Simulation summary

HSE03 run on wurtzite CdSe finished: calculated direct band gap = 1.316 eV; vs lab value: band gap = 1.7 eV (300 K)
DFT (LDA) run on cinnabar HgTe [P3₁21], at the lattice parameters of CdTe finished: calculated direct band gap = 0.529 eV; vs lab value: unstrained HgTe (F-43m): band gap = 0 eV (a semimetal, at an unstated temperature)